| Compound | Space group | System | measured | Method | Remark | Result |
|---|---|---|---|---|---|---|
| BaCd2Sb2 | P-3m1 | - | - | r2SCAN+rVV10 | - | volume 32.1 Å³ per atom |
| AlP incorporating 47% InP and 10^16.6 beryllium atoms per cm³, grown at 720 °C with anion share 0.4 under a hydrogen pressure of 10^−1 bar and subsequently heat-treated at 550 °C | - | - | - | VASP (PBEsol with hybrid band edges) | - | log10 of the holes per cm³ 16.57; log10 of the compensating charge per cm³ 14.59; supersaturation -0.265 eV |
| LaAgC | C2/m | (111)-oriented surface | - | r2SCAN+rVV10 | perhaps lowered by a distortion | surface energy 0.68 J/m² |
| ThHfSb | I4/mmm | - | - | r2SCAN+rVV10 | - | net moment 0.00 μB per atom |
| CoAl3O6 | P2 | - | - | DFT (r2SCAN) | - | energy of formation -2.79 eV per atom |
| RbNaPd4P4 | Amm2 | - | - | DFT (r2SCAN) | - | energy of formation -0.53 eV per atom |
| LaRu2P | Cmcm | - | - | DFT (r2SCAN) | - | volume 18.2 Å³ per atom |
| delafossite CuRhO2 | R-3m | - | volume 11.71 Å³/atom (diffraction) | DFT (r2SCAN) | - | volume 11.7 Å³ per atom |
| GeW6Mo12Se36 | P-3m1 | - | - | r2SCAN+rVV10 | - | computed band gap 0.00 eV |
| KMg2InCl6 | P4/mmm | - | - | DFT (r2SCAN) | - | electronic permittivity by r2SCAN 3.19 |
| Cs3Ho2Cl9 | R-3c | - | - | r2SCAN+rVV10 | 4f moments left out | net moment 0.00 μB per atom |
| cubic CsPbCl3 | Pm-3m | - | - | r2SCAN+rVV10 | - | computed band gap 2.31 eV |